First-principles data

Ga3SnCN3 (Pm) was studied in DFT-PBEsol, where its longitudinal wave speed cL in a polycrystal equals 6.844 km s⁻¹, its S-wave velocity of the polycrystalline material equals 3.912 km s⁻¹ and its elastic Debye temperature θD equals 556.7 K.

Within hybrid DFT (HSE06), potassium sodium hafnium fluoride (KNaHfF6) (#149) (remark: without LO-TO splitting) is found to have a highest phonon wavenumber at q = 0 (without LO–TO splitting) of 582 1/cm.

When Nb2N (phase not stated) is measured, the formation enthalpy is -256 kJ/mol. Nb2N (niobium subnitride) (#194) was studied in DFT-PBEsol, where its formation energy from the elements equals -0.8 eV/atom.

BeAlSiPN2 (#9) was studied in hybrid DFT (HSE06), where its electron band mass equals 0.54 m₀.

indium aluminum phosphide (In2AlP3) (#164) ((0001) plane strained biaxially by -3%, remaining dimensions unchanged) was studied in CHGNet 0.3.0 (machine-learned potential), where its strain energy equals 18.04 meV atom⁻¹ and its ⟨σ∥⟩ (tension positive) equals -4.892 GPa.

As measured, LuF3 (Pnma) has a static permittivity of 16.11 (along c, 295 K, polarized infrared reflectance). LuF3 (lutetium(III) fluoride) (#164) was studied in DFT-PBEsol, where its εs equals 11.

Within DD-RSH-CAM, HfMo2O8 (hafnium molybdate) (#164) is found to have a theoretical minimum direct band gap of 6.620 eV.

Within DFT (r2SCAN), NbMo2 intermetallic (#63) is found to have a frequency of the lowest Γ-point optical mode (negative values denote imaginary frequencies) of 139.9 1/cm.

When As2O3 (monoclinic, P21/c) at ambient pressure is measured, the band gap is 4.0 eV. Within DFT (LDA), As2O3 (P31c) (at 5 GPa) is found to have a theoretical minimum direct band gap of 2.539 eV.

Within HSE12s, LiZrRhPb intermetallic (#216) is found to have a theoretical E_gap of 1.4 eV.

Within PBEsol+D3(BJ), CsKSeF6 (P312) is found to have an electron band mass of 2.76 m₀.

Within DFT-PBEsol, indium gallium aluminum oxide (In5GaAl2O12) (#1) (+1% biaxial strain parallel to (100)) is found to have a theoretical E_gap of 1.7 eV.

La4Sc4SeS (#12) was studied in DFT-PBEsol, where its elastic Debye temperature θD equals 164.9 K.

cesium barium fluoride (CsBaF3) (#161) was studied in DFT-PBEsol, where its c33 equals 30.38 GPa, its c44 equals 12.74 GPa, its Poisson's ratio (Hill) equals 0.342, its longitudinal wave speed cL in a polycrystal equals 3.196 km s⁻¹, its S-wave velocity of the polycrystalline material equals 1.565 km s⁻¹ and its elastic Debye temperature θD equals 180.7 K.

When unstrained SiC (3C, F-43m) is measured, the smallest direct gap is 6.0 eV (298 K). 3C-SiC (F-43m) (+1.5% biaxial strain in the (110) plane) was studied in PBEsol+D3, where its theoretical minimum direct band gap equals 4.222 eV.

Ni3In (Pm-3m) (-2.4% uniaxial strain along [001]) was studied in AM05, where its DOS within ~0.2 eV of EF equals 1.085 states/eV per atom, its Fermi-surface average of vF equals 2.237 10⁵ m/s, its electron spin polarization in an energy window around EF equals -45.38 % and its largest local magnetic moment (spin contribution) equals 0.258 μB.

beta-MoSi2 (P6222) was studied in PBEsol+DMFT, where its largest screened d-shell local moment in the paramagnetic phase equals 0.054 μB and its largest unscreened (instantaneous) d-shell local moment equals 1.677 μB.

Within DFT (r2SCAN), In2GaAsSb2 (Cm) is found to have a DOS within ~0.2 eV of EF of 0.379 states/eV per atom.

Lu4C3 (I-43d) (on the lattice of Sc4C3) was studied in DFT (r2SCAN), where its mean nearest-neighbor separation equals 2.292 Å and its average distance from the Lu site to its 3 nearest neighbors equals 2.292 Å.

LaRh2B2O (#139) was studied in DFT-PBEsol (remark: without LO-TO splitting), where its highest phonon wavenumber at q = 0 (without LO–TO splitting) equals 666 1/cm.

Within PET-OMAD-S (machine-learned potential), NbPtGa intermetallic (#216) (-1% [001] uniaxial strain) is found to have a strain energy of 0.711 meV atom⁻¹ and a uniaxial stress (+ tensile, − compressive) of -1.294 GPa.

indium gallium phosphide (InGaP2) (#156) (-2.25% [1-100] uniaxial strain, lateral dimensions fixed) was studied in DFT-PBEsol, where its strain energy equals 5.068 meV atom⁻¹ and its uniaxial stress (+ tensile, − compressive) equals -2.978 GPa.

Within DFT-PBEsol, CaZnPN (#129) is found to have a DOS within ~0.2 eV of EF of 0.188 states/eV per atom.

Within PET-MAD-S 1.6+D3(BJ) (machine-learned potential), scandium indium nitride (ScInN2) (#160) (-0.5% biaxial strain parallel to (0001)) is found to have a strain energy of 0.595 meV atom⁻¹ and a ⟨σ∥⟩ (tension positive) of -1.333 GPa.